{"compound": "BaRuSi", "space_group": "P4/nmm", "method": "r²SCAN+rVV10", "net magnetic moment μ [Bohr magnetons per atom]": 0.0}
{"compound": "tetragonal HfAu2", "space_group": "No. 139", "method": "DFT-r2SCAN", "maximum atomic magnetic moment μ_max [μB]": 0.09, "saturation magnetization [T]": 0.04, "absolute value of the spin polarization at EF [%]": 27, "ferromagnetic stabilization energy relative to the lowest competing magnetic order [meV per magnetic atom]": 4}
{"compound": "cubic Sr3Be3W2O12", "space_group": "No. 230", "method": "DFT-r2SCAN", "volume per atom [Å^3/atom]": 11}
{"compound": "hexagonal RbLuCdF6", "space_group": "No. 174", "method": "DFT-r2SCAN", "net magnetic moment μ [Bohr magnetons per atom]": 0.0}
{"compound": "rhombohedral GeVO3", "space_group": "No. 161", "method": "r²SCAN+U", "mass density [g/cm³]": 5.65, "total DOS at the Fermi energy [per eV per atom]": 0.248}
{"compound": "orthorhombic BiSeBr", "space_group": "No. 62", "method": "a fit to the RPA's screening (on r²SCAN's bands)", "screening parameter μ [Å⁻¹]": 1.18}
{"compound": "hexagonal Mn2VS3", "space_group": "No. 193", "method": "r²SCAN+rVV10", "maximum atomic magnetic moment μ_max [μB]": 4.22, "saturation magnetization [T]": 0.00, "ferromagnetic stabilization energy relative to the lowest competing magnetic order [meV per magnetic atom]": -224}
{"compound": "K2LiAlP2", "space_group": "Ibam", "method": "DFT-HSE06", "calculated Eg [eV]": 2.6}
{"compound": "trigonal Li2BaEuSb2", "space_group": "No. 164", "method": "r²SCAN+rVV10", "volume per atom [Å^3/atom]": 29}
{"compound": "tetragonal Ni9H", "space_group": "No. 119", "method": "DFT-r2SCAN", "ΔHf [eV/atom]": 0.0}
{"compound": "tetragonal PCl13", "space_group": "No. 82", "method": "r²SCAN+D4", "mass density [g/cm³]": 1.93, "energy relative to competing phases [meV/atom]": 2}
{"compound": "hexagonal IrPb", "space_group": "No. 194", "method": "DFT-r2SCAN", "volume per atom [Å^3/atom]": 21, "lab value": "volume = 19.21 Å³/atom (diffraction)"}